DFT results

1. bismuth(III) bromide in R-3: DFT-LDA atomic volume 32.1 Å3/atom; vs experiment: BiBr3 (C2/m): volume = 36.37 Å³/atom (diffraction)
2. YScTe in P4/nmm, neutral vacant Sc site, supercell size: 24 atoms: HSE06 hybrid DFT density of states N(E) averaged over approximately E_F ± 0.4 eV 0.604 states/eV per atom
3. Ca2Au3InAl4 in P-4m2: r²SCAN+SOC density of states N(E) averaged over approximately E_F ± 0.4 eV 0.378 states/eV per atom
4. Pd4CuSn(010) surface in C2/m, t_film = 8.6 Å: HSE06 hybrid DFT work function 4.34 eV
5. Sr2Zn4Ga3Ge in C222, neutral vacant Ga site (4-fold site), supercell size: 30 atoms: r2SCAN meta-GGA average outward displacement of the defect's nearest neighbors 0.014 Å, largest displacement of a host atom 0.151 Å
6. Y3RuGa3Ge2 in P31m, neutral Ga antisite on the Ge site, supercell size: 27 atoms: r2SCAN meta-GGA density of states N(E) averaged over approximately E_F ± 0.4 eV 0.336 states/eV per atom
7. YCo2BGe, thin film exposing the (100) face, with a thickness of about 7 Å, orientation given in the ordered crystal's own axes: BLYP density of states N(E) averaged over approximately E_F ± 0.2 eV 0.489 states/eV per atom
8. TaCo4Al3 in I4/mmm, (100) surface, 10.2 Å film: r²SCAN+rVV10 density of states N(E) averaged over approximately E_F ± 0.2 eV 0.415 states/eV per atom, spin polarization near the Fermi level 23.02 %, max. atomic spin moment m_s 1.131 μ_B
9. Sc6InGa5 in Immm, neutral Sc antisite on the Ga site (site 1 of 3), 24-atom supercell, elemental reference states: PET-OMat-S (machine-learned potential) E_f 0.73 eV
10. Ti4PdCo in P2/m: r2SCAN meta-GGA lattice constant a 4.303 Å, lattice parameter b 4.291 Å, c-axis length 5.356 Å, volumetric mass density 6.542 g/cc, average nearest-neighbor distance ⟨d_NN⟩ 2.658 Å, average bond length from Co to its 12 closest atoms 2.787 Å
11. Li2Cu2TiS4 in I-42m: DFT (PBEsol) enthalpy of formation -1.04 eV/atom
12. B19 NbPt: r2SCAN meta-GGA atomic volume 16.2 Å3/atom
13. Cs2CdAsH(010) surface in P2_1/m, t_film = 4.5 Å: DFT (PBEsol) VBM depth below vacuum 2.86 eV
14. InAl5As6(100) surface in C2, t_film = 6.1 Å: r2SCAN meta-GGA electron affinity 4.85 eV
15. Mg2SeI2 in R-3m: rev-vdW-DF2 enthalpy of formation -1.34 eV/atom
16. W7Mo5 in C2/m: PET-OMat-S (machine-learned potential) isotropic shear modulus μ (Hill approximation) 132.6 GPa, aggregate Young's modulus Y (VRH) 342.8 GPa, isotropic Poisson ratio (VRH) 0.292, speed of sound (longitudinal, polycrystalline) 5.440 km s⁻¹, polycrystalline shear wave velocity 2.947 km s⁻¹, elastic Debye temperature θ_D 388.5 K
17. SrMg5In6 in Cmmm, (010) surface, 7.1 Å film: DFT-LDA (remark: doubtful: it includes the strain energy of another functional's geometry) surface energy per unit area 0.86 J/m²
18. ScRhIn5 in P4/mmm, neutral interstitial H atom, 28-atom supercell, elemental reference states: DFT (PBEsol) E_f 0.41 eV
19. ordered Ta0.25Nb0.75P in Cm: DFT (PBEsol) bulk modulus K 207 GPa
20. La3RuSn(010) surface in P2_1/m, t_film = 10.9 Å: HSE06 hybrid DFT (remark: doubtful: it includes the strain energy of another functional's geometry) surface energy per unit area 0.93 J/m²
21. ScPd2In7 in I4/mmm: HSE06 hybrid DFT calculated E_gap 0.00 eV
22. 3R-tantalum(IV) selenide, In-for-Ta substitution, doped with 14.3% indium: r²SCAN+D3(BJ) lattice constant a 3.501 Å, c-axis length 19.24 Å, ⟨d⟩ from the doped site to its 6 NNs 2.751 Å, volume change per atom 2.825 %
23. TaFeGe(010) surface in Pnma, t_film = 3.8 Å: PBEsol+DMFT largest long-lived d-shell local moment in the paramagnetic state 0.895 μ_B, max. instantaneous d moment 1.992 μ_B, effective mass enhancement 1.873
24. BaCu2Si in Pmmn: PET-OMat-S (machine-learned potential) minimum optical phonon frequency ω_min at the Γ point (imaginary modes negative) -53.52 cm-1
25. Ru5Co in R32: PET-OMat-S (machine-learned potential) atomic volume 13.2 Å3/atom
26. WNi5PtCu5 in Cm: DFT (PBEsol) calculated E_gap 0.00 eV
27. Ti5Si3N in P63/mcm: r²SCAN+D3(BJ)-ATM density of states N(E) averaged over approximately E_F ± 0.4 eV 0.494 states/eV per atom
28. IrSn2 in Fm-3m, Be-for-Sn substitution, doped with 12.5% beryllium: DFT-LDA density of states N(E) averaged over approximately E_F ± 0.4 eV 0.481 states/eV per atom
29. Rb2MgZn2Se4(010) surface in C2/m, t_film = 8.0 Å: HSE06 hybrid DFT VBM depth below vacuum 5.04 eV
30. Ti4VGa3 in I4/mcm: DFT (PBEsol) bulk modulus K 137 GPa
31. KSrRhH6 in F-43m, neutral vacant H site, 36-atom supercell, elemental reference states: MS2 (remark: doubtful: it includes the strain energy of another functional's geometry) E_f 1.53 eV
32. HfPd6Ag in P4/mmm, Cu-for-Ag substitution, 1-in-4 replacement: r2SCAN meta-GGA density of states N(E) averaged over approximately E_F ± 0.4 eV 0.745 states/eV per atom